LDA+SOC predicts that a sheet of WSSe (two layers, parallel, Se over S) (remark: doubtful) has an electron affinity χ of 5.01 eV.
PET-OMAD-S (machine-learned potential) predicts that the Ag-Cu-Sn-Au compound Ag2Cu4SnAu (P3m1, trigonal) (1 + 1 superlattice) has an elastic stiffness c44 of 38.15 GPa.
DFT (LDA) predicts that a two-dimensional structure of tungsten selenide (WSe2) (two layers, parallel, Se over W) has an adhesion energy between the two layers of 0.200 J/m^2.
DFT (LDA) predicts that ordered W0.5Mo0.5SeS (P3m1, trigonal) (4 + 4 superlattice) has a mean atomic volume of 18.1 A^3/atom.
DFT-PBEsol predicts that Si6GeCSn4 (Pm, monoclinic) (1 + 1 superlattice) has a N(E) within ~0.4 eV of E_F of 0.206 states/eV per atom.
GFN1-xTB (tight binding) predicts that ordered GaP0.25As0.5Sb0.25 (Amm2, orthorhombic) has a mean atomic volume of 24.8 A^3/atom.
DFT-PBEsol gives Ga3P2As (Cm) a mean atomic volume of 20.9 A^3/atom.
PBE+D3(BJ) predicts that a two-dimensional structure of ordered In0.5Ga0.5Se (two layers, parallel, Se over In) has a calculated E_gap of 1.01 eV.
PET-OMAD-S (machine-learned potential) gives the In-Sn compound InSn (P4/mmm, tetragonal) (1 + 1 superlattice) (remark: doubtful: it relaxed to a cell whose proportions differ from the given one's by over 8%) a mean atomic volume of 26.0 A^3/atom.
SevenNet-l3i5 (machine-learned potential) predicts that Y4AlInN6 (Pmmm) (1 + 1 superlattice) has a bulk modulus B_0 of 159 GPa.
DFT-PBEsol gives Fe2Co2PdPtNi2 (Pmmm, orthorhombic) (1 + 1 superlattice) a mean atomic volume of 11.8 A^3/atom.
DFT-r2SCAN predicts that rhodochrosite (MnCO3) (R-3c) (remark: not the ground state) has a magnetization M of 1.00 μB per atom.
MACE-MPA-0 (machine-learned potential) gives ordered RuPtGe0.5Si1.5 (Pm, monoclinic) an E_form of -0.59 eV per atom.
DFT-PBE predicts that ordered HfMo0.5W0.5N2 (P-6m2, hexagonal) (1 + 1 superlattice) has a mean atomic volume of 10.9 A^3/atom.
PBE+D3 gives a two-dimensional structure of BiSbSTe2 (two layers, turned 180°, Te over Te) (remark: doubtful) an electron affinity χ of 4.29 eV.
PBE+D3(BJ) gives ordered HfSTe0.5Se0.5 (P3m1, trigonal) (1 + 1 superlattice) a N(E) within ~0.4 eV of E_F of 0.174 states/eV per atom.
PBE+D3(BJ) predicts that a two-dimensional structure of ZrNBr (two layers, parallel, Br over N) has an IP of 6.18 eV.
SevenNet-0 (machine-learned potential) gives the Ni-Pt-Ag-Cu compound NiPtAg2Cu4 (P4/mmm, tetragonal) (1 + 1 superlattice) an elastic stiffness c11 of 209.6 GPa, an elastic stiffness c12 of 55.47 GPa, an elastic stiffness c13 of 133.4 GPa, an elastic stiffness c33 of 195.6 GPa and an elastic stiffness c44 of 50.85 GPa.
DFT-r2SCAN predicts that LaBiTe2F2 (P3m1, trigonal) (2 + 2 superlattice) has a mean atomic volume of 27.6 A^3/atom.
DFT-PBE gives ordered Nb2Al0.5Ga0.5C (P-6m2, hexagonal) (3 + 3 superlattice) a crystal density of 7.013 g/cc, an average nearest-neighbor distance of 2.351 Å, an a-axis lattice constant of 3.126 Å, a cell parameter along the c axis of 41.33 Å, an average distance from Ga to its 12 nearest neighbors of 2.983 Å and an average distance from Al to its 12 nearest neighbors of 3.001 Å.
RPBE predicts that a two-dimensional structure of PtSSe (two layers, parallel, S over Se) (remark: doubtful) has an IP of 4.86 eV.
DFT (LDA) predicts that A15 Mo3Si (Pm-3n, cubic) has a calculated E_gap of 0.00 eV. When it is measured, the band gap is 0 eV (a metal, no gap).
DFT-PBE gives strontium hydride (SrH2) (Fm-3m, cubic) a mean atomic volume of 17.1 A^3/atom. In experiments on SrH2 (Pnma), the volume is 14.93 Å³/atom (293 K, diffraction).
PET-MAD-S 1.6 (machine-learned potential) predicts that Hf3ZrSiCN2 (P1) (2 + 2 superlattice) has a mean atomic volume of 14.1 A^3/atom.
DFT-PBEsol gives manganese chromium nickel arsenide (MnCrNi2As2) (Pmm2, orthorhombic) (1 + 1 superlattice) a N(E) within ~0.4 eV of E_F of 0.712 states/eV per atom, a spin polarization near E_F of -12.68 % and a maximum local spin moment of 2.475 μ_B.
DFT-PBE predicts that Al3Ga3P2As4 (Pmn21) (2 + 2 superlattice) has a mean atomic volume of 22.7 A^3/atom.
DFT-HSE06 gives a two-dimensional structure of MoSeTe (remark: doubtful) an IP of 5.12 eV.
r2SCAN+rVV10 gives WGeSi (I4mm) a calculated E_gap of 0.00 eV.
DFT-PBE predicts that antiperovskite Ti3InC (remark: doubtful: it includes the strain energy of another functional's geometry) has an E_form of -0.57 eV per atom.
DFT-r2SCAN predicts that TaNbCN (P3m1, trigonal) has an E_form of -0.86 eV per atom.
DFT-PBE predicts that Na2Sb2S3Te (Cm) has a mean atomic volume of 26.2 A^3/atom.
MACE-MPA-0+D3(BJ) (machine-learned potential) gives CsLaHfZrO6 (Amm2, orthorhombic) (2 + 2 superlattice) an E_form of -3.39 eV per atom.